Calculated properties

When Mo2W3HfN6 (space group No. 164) (+2% biaxial strain in the (0001) plane, other dimensions held) is calculated with DFT-PBEsol, the average distance from each atom to its closest neighbor is 2.201 Å, the shortest Hf nearest-neighbour distance is 2.284 Å and the maximum first-shell Hf–neighbour separation r_max is 2.284 Å.

When HfCrAgS4 (space group No. 10) is calculated with DFT-r2SCAN, the magnetic moment per atom is 0.43 μB per atom.

When GeSn2C3 (space group No. 156) (at 2 GPa) is calculated with DFT (LDA), the calculated bandgap energy is 0.00 eV.

We ran RPBE on ZrV3Si4 (space group Pm) (on the lattice of ZrTi3Si4) and found that its density of states within about 0.2 eV of the Fermi energy is 0.901 states/eV per atom.

When ZnV2O6 (space group C2) is calculated with DFT-PBE, the hole effective mass (harmonic mean over directions) is 2.370 m₀.

When CrGeO3 (space group No. 148) is calculated with LAK, the maximum atom-resolved spin moment is 2.769 μ_B.

When β-BeO is calculated with DFT (LDA), the calculated bandgap energy is 7.17 eV. In experiments on BeO (P63mc), the band gap is 10.5 eV (300 K, average over anisotropy).

We ran rev-vdW-DF2 on MoSeTe (space group No. 187) and found that its CBM effective mass is 0.71 m₀.

When defect chalcopyrite Ga2HgSe4 (space group No. 82) is calculated with MACE-MPA-0 (machine-learned potential), the formation energy per atom is -0.52 eV per atom.

When Ti2HfBa3O9 (space group No. 25) (-0.8% biaxial strain in the (001) plane) is calculated with DFT-r2SCAN, the mean atomic volume is 13.4 Å^3/atom.

When ordered W0.75Mo0.25O3 (space group No. 123) (-2.4% biaxial strain in the (110) plane) is calculated with DFT-r2SCAN, the unit-cell parameter a is 7.592 Å, the lattice parameter c is 3.713 Å, the mass density is 6.520 g/cm3, the average distance from each atom to its closest neighbor is 1.876 Å, the shortest W nearest-neighbour distance is 1.857 Å and the maximum first-shell W–neighbour separation r_max is 1.903 Å.

We ran DFT-PBEsol on wurtzite AlP (space group P63mc) (+2% uniaxial strain along [1-100], other dimensions held) and found that its lowest ω_opt(Γ) (< 0 if imaginary) is 100.7 cm⁻¹, its mean clamped-ion dielectric constant is 8.416 and its isotropically averaged refractive index n(λ → ∞) is 2.901. In experiments on unstrained AlP (F-43m), the electronic permittivity is 7.54. In experiments on unstrained AlP (zincblende, F-43m), the refractive index is 3 (300 K).

We ran DFT-r2SCAN on ordered Sn0.25Si0.25Ge0.5 (space group No. 156) (-2.4% uniaxial strain along [11-20]) and found that its E_strained − E_unstrained is 5.289 meV/atom and its uniaxial stress (tension positive) is -2.830 GPa.

We ran DFT-r2SCAN on Nb and found that its density of states within about 0.2 eV of the Fermi energy is 1.439 states/eV per atom and its ⟨vF⟩ is 5.872 10⁵ m/s.

When Ni2SeO (space group No. 123) (at 2.5 GPa) is calculated with DFT-PBEsol, the mean atomic volume is 11.9 Å^3/atom.

We ran PET-MAD-S 1.6+D3(BJ) (machine-learned potential) on SnHfS4 (space group No. 10) and found that its mean atomic volume is 22.7 Å^3/atom.